Computed values

Formula, Symmetry, Case, Theory, Result, lab value
tetragonal Nb3Ru4Ti, I4/mmm, -, r²SCAN, density of states within about 0.2 eV of the Fermi level 0.863 states/eV per atom, -
cubic CoCuAs, F-43m, -, LDA+SOC, density of states within about 0.2 eV of the Fermi level 0.885 states/eV per atom, -
CrMoN2, P-3m1, -, LDA, density of states within about 0.2 eV of the Fermi level 0.675 states/eV per atom; mean Fermi velocity 4.362 10⁵ m/s, -
rhombohedral ordered SnHgS0.5Se0.5Te, R3m, -, r²SCAN, density of states within about 0.2 eV of the Fermi level 0.217 states/eV per atom, -
orthorhombic LaY2RhPd2Sn3, Amm2, -, r²SCAN, density of states within about 0.2 eV of the Fermi level 0.464 states/eV per atom, -
WAl2, P6422, at 4 GPa, HSE, density of states within about 0.2 eV of the Fermi level 0.534 states/eV per atom, -
Zr2MnZn, P4/mmm, at 5 GPa, r²SCAN, density of states within about 0.2 eV of the Fermi level 0.724 states/eV per atom; mean Fermi velocity 3.480 10⁵ m/s, -
rhombohedral LaFeO3, R-3c, -, r²SCAN, density of states within about 0.2 eV of the Fermi level 0.327 states/eV per atom; spin polarisation near the Fermi level -41.87 %; largest spin moment on one atom 3.506 μB, "LaFeO3 (Pnma): ordered moment 4.65 μB (for Fe, 43 K, neutron powder diffraction)"